Computed values

compound & symmetry & case & theory & remark & result & expt. \\
\hline
LiMnNi4Ga2 & Pmmm & - & DFT-r2SCAN & - & net magnetization 0.59 μ_B/atom & - \\
V3Mn2Co & P-3m1 & - & DFT-r2SCAN & - & calculated density 7.45 g/cc; formation energy with respect to competing phases 67 meV atom⁻¹; atomization energy per atom 4.34 eV/atom; density of states at the Fermi level 0.44 per eV per atom & - \\
Ba2MoTcO6 & P4/mmm & - & DFT-r2SCAN & - & formation energy from the elements -2.52 eV/atom & - \\
Li3PO4 & Pnma & (210) facet & DFT-r2SCAN & - & E_surf 0.57 J/m² & - \\
Mg2O(SO4) & I41/amd & - & r²SCAN+U+rVV10 & - & V/N 11.0 A^3/atom & - \\
Fe3Al2 & I41/amd & - & revTPSS & - & calculated density 6.26 g/cc; density of states at the Fermi level 0.82 per eV per atom & - \\
PdGa2O5 & C2/c & - & r²SCAN+rVV10 & - & V/N 10.2 A^3/atom & - \\
CuGaCrO4 & C2/c & - & r²SCAN+U & - & net magnetization 0.29 μ_B/atom & - \\
Mn5SiO12 & Cmmm & - & r²SCAN+U & - & shear modulus 134 GPa; Young's modulus E 343 GPa & - \\
Zn2O & P63mc & - & DFT-r2SCAN & - & calculated density 5.55 g/cc; formation energy with respect to competing phases 232 meV atom⁻¹; atomization energy per atom 2.79 eV/atom; density of states at the Fermi level 0.03 per eV per atom & - \\
Ga3N2 & P3m1 & - & DFT-r2SCAN & - & formation energy from the elements -0.44 eV/atom & - \\
Mn5AgAs2 & Pmmn & - & r²SCAN+rVV10 & - & V/N 15.6 A^3/atom & - \\
Mn3FeRuW3O16 & C2 & - & r²SCAN+U & - & calculated density 6.98 g/cc; formation energy with respect to competing phases 24 meV atom⁻¹ & - \\
CuIn2GeO6 & Pnma & - & DFT-r2SCAN & - & V/N 11.5 A^3/atom & - \\
MgPdTe2 & P4/mmm & NSP calculation & DFT-r2SCAN & - & V/N 23.5 A^3/atom & - \\
Rb3Y2(AsO4)3 & C2/c & - & DD-RSH-CAM with spin-orbit coupling & - & calculated minimum direct energy gap less the fundamental gap with the dielectric-dependent range-separated hybrid DD-RSH-CAM 0.04 eV & - \\
Cu4(SO4)Te & P-1 & - & r²SCAN+rVV10 & the magnetic order is undecided & maximum local magnetic moment 0.71 Bohr magnetons; μ0M 0.05 T; spin polarization ratio at the Fermi energy (absolute value) 1 %; lowest energy among non-FM spin configurations, referenced to FM 0.0 meV per magnetic atom & - \\
MgZnO2 & P3m1 & - & DFT-HSE06 & - & calculated electronic band gap 3.54 eV & Mg0.5Zn0.5O (alloy): band gap 4.5 eV (film, metastable solid solution) \\
LiFe2TcO6 & P1 & - & r²SCAN+U & - & net magnetization 0.20 μ_B/atom & - \\
ReTc3 & Pm-3n & (111) facet & DFT-PBEsol & - & workfunction 4.37 eV & - \\
Sb2Si3S6 & I-43m & - & r²SCAN+rVV10 & - & V/N 24.1 A^3/atom & - \\
NaFe4N4 & P1 & - & r²SCAN+DMFT at 600 K with a fixed double counting & - & relative DMFT spectral weight of the magnetic ions at the poorer gap edge (taken as 0 for no gap or a gap set by a wide band) 0.00 % & - \\
Al3Si4Sb3 & P1 & NSP calculation & r²SCAN+rVV10 & - & calculated density 3.59 g/cc; atomization energy per atom 3.96 eV/atom & - \\
BaCr2SnS5 & I4/mmm & - & DFT-r2SCAN & - & calculated density 3.57 g/cc; formation energy with respect to competing phases 236 meV atom⁻¹; atomization energy per atom 4.03 eV/atom; density of states at the Fermi level 0.12 per eV per atom & - \\
Bi3NiO6 & P1 & - & r²SCAN+U+rVV10 & - & V/N 14.8 A^3/atom & - \\
FeNi2Ge3 & Pnma & - & DFT-r2SCAN & - & bulk elastic modulus 136 GPa & - \\
FeHfZrS5 & C2/m & - & r²SCAN+rVV10 & - & calculated electronic band gap 0.24 eV & - \\
Ti2C & P42/mnm & - & DFT-r2SCAN & - & net magnetization 0.00 μ_B/atom & - \\
ThNi2Al3 & P6/mmm & (11-20) facet, NSP calculation & DFT-r2SCAN & - & workfunction 4.11 eV & - \\
L12 Ni3Pd & Pm-3m & - & DFT-r2SCAN & - & shear modulus 88 GPa; Young's modulus E 231 GPa & - \\
VAu & P4/nmm & - & DFT-r2SCAN & - & formation energy from the elements -0.10 eV/atom & - \\
perovskite LuNiO3 & Pnma & - & DFT-r2SCAN & - & maximum local magnetic moment 0.94 Bohr magnetons; μ0M 0.23 T; spin polarization ratio at the Fermi energy (absolute value) 100 %; lowest energy among non-FM spin configurations, referenced to FM 31 meV per magnetic atom & ordered moment 1.4 μB (for Ni, the larger of two Ni sites' moments, at 2 K, by neutron diffraction, on a powder) \\